DFT results

1. rock-salt ZrN (Fm-3m): r2SCAN electronic DOS in a window of about ±0.2 eV centered on the Fermi energy 0.326 states/eV per atom, average vF 10.40 10⁵ m/s, orientationally averaged unscreened plasma frequency 8.883 eV, orientationally averaged ρλ figure of merit 6.727 10⁻¹⁶ Ω m²; vs experiment: ZrN (Fm-3m): plasma energy 7.35 eV (film, 295 K, Drude-Lorentz fit to published optical spectra)
2. orthorhombic ordered Hf0.2Zr0.8 (#71): r2SCAN maximum distance from Zr to its first-shell neighbors 3.314 angstrom